First-principles data

[mBEEF] BaTaO3 (Pm-3m): theoretical E_g = 0.0 eV
[GW (G0W0@HSE06)] CsKH2S2 (Pm), -2% biaxial strain in the (100) plane: theoretical E_g = 5.8 eV
[HSE06] GaInMgO4 (R3m), (0001) biaxial strain, ε_∥ = -3%, ε_⊥ = 0: theoretical E_g = 4.2 eV
[PBEsol] TlHHfF6 (P1): theoretical E_g = 5.7 eV
[vdW-DF3-opt2] AlAsO4 (aluminum arsenate) (P2/c): theoretical E_g = 2.0 eV
[PBE0-1/3] hcp argon (P6_3/mmc): theoretical E_g = 11.8 eV [lab value: Ar (solid): band gap = 14.2 eV (ionization to conduction band bottom)]
[LDA] In3HfSc2 (P4/mmm): theoretical E_g = 0.0 eV
[PBEsol+SOC] SnPd2Rh (P4/mmm): theoretical E_g = 0.0 eV
[PBEsol] MgPtAgIn (F-43m), on the lattice of MgPtCuIn: theoretical E_g = 0.0 eV
[LDA] ScTe (scandium monotelluride) (P-6m2): theoretical E_g = 0.0 eV
[HSE06] SnFeRuZr (F-43m), ε_[110] = +1.6%, uniaxial: theoretical E_g = 1.2 eV
[r²SCAN] InSc4SiC2 (P-6m2): theoretical E_g = 0.0 eV
[r²SCAN+SOC] VTe2 (P-3m1), +2.4% shear strain between [1-100] and [0001]: theoretical E_g = 0.0 eV
[r²SCAN+rVV10] ordered Mg0.8Zn0.2O (I4/mmm), under 12 GPa pressure: theoretical E_g = 3.8 eV
[DD-RSH-CAM] Ba2YTaO6 (C2/m), on the lattice of Ba2LaTaO6: theoretical E_g = 6.1 eV [lab value: unstrained Ba2YTaO6 (Fm-3m): band gap = 4.6 eV (powder, diffuse reflectance)]
[PBEsol] Sc2S3 (scandium(III) sulfide) (R-3c): theoretical E_g = 1.4 eV [lab value: Sc2S3 (Fddd): band gap = 2.78 eV]